When Cs2NaAuCl6 in I4/mmm (at 1.5 GPa) is calculated with SevenNet-0 (machine-learned potential), the volume is 29.8 Å³ per atom.
When GeSi2 in P-3m1 is calculated with rSCAN, the mean electron mass is 0.28 electron masses.
We ran LDA on InAgCu2 in P-3m1 and found that its mean Fermi velocity is 9.733 10⁵ m/s.
When TaMoN in P4/nmm is calculated with MACE-MPA-0 (machine-learned potential), the volume is 12.3 Å³ per atom. In the lab, it shows a volume of 12.34 Å³/atom (diffraction).
We ran r²SCAN+D3(BJ) on Sn2SSe3 in P-6m2 and found that its density of states within about 0.4 eV of the Fermi level is 0.308 states/eV per atom.
When MnFeRuNi5 in Pmm2 is calculated with PBEsol, the density of states within about 0.2 eV of the Fermi level is 1.065 states/eV per atom, the spin polarisation near the Fermi level is 2.76 % and the largest spin moment on one atom is 2.732 μB.
When LiMgH2 in P4/mmm is calculated with MACE-MPA-0 (machine-learned potential), the shear modulus (Hill average) is 23.78 GPa, the Young's modulus (Hill average) is 57.36 GPa, the elastic constant C11 is 63.30 GPa, the elastic constant C12 is 24.47 GPa, the elastic constant C13 is 15.61 GPa and the elastic constant C33 is 56.54 GPa.
We ran PET-OMAD-S+D3(BJ) (machine-learned potential) on Cd3SeTe2 in P3m1 (P3m1 configuration, 33% heteroatomic pairs) and found that its volume is 31.0 Å³ per atom.